Task: estimate the DFT-PBEsol result for RbNiO6I (space group P312) (at 3 GPa).
Answer: calculated bandgap 1.3 eV

Task: estimate the hybrid DFT (HSE06) result for YAgGa (space group C2/m).
Answer: calculated bandgap 0.0 eV

Task: estimate the HISS result for YZnPb (space group P63/mmc).
Answer: calculated bandgap 0.0 eV

Q: What does DFT-PBEsol give for 51R-SiC (+3.6% uniaxial strain parallel to [0001])?
A: The calculated bandgap is 1.7 eV.
Measurements on unstrained SiC (6H, P63mc) find a band gap of 3.05 eV (298 K).

Q: What does HSE12s give for Mg2Y3 (space group P4/mmm)?
A: The calculated bandgap is 0.0 eV.

Task: estimate the DFT (LDA) result for CsCl-type FeSi (under biaxial strain of +1% in the (111) plane).
Answer: calculated bandgap 0.0 eV
As measured, unstrained FeSi (P213) has a band gap of 0.04 eV (approximate value, correlation-induced gap).

Q: What does GW (G0W0 from PBE) give for KCdCO<sub>3</sub>F (space group P-6m2)?
A: The calculated bandgap is 4.1 eV.
Measurements on it find an optical gap of 5.46 eV (powder, UV-vis diffuse reflectance).

Q: What does GW (G0W0 from r²SCAN) give for NaRhS<sub>2</sub> (space group R-3m)?
A: The calculated bandgap is 1.7 eV.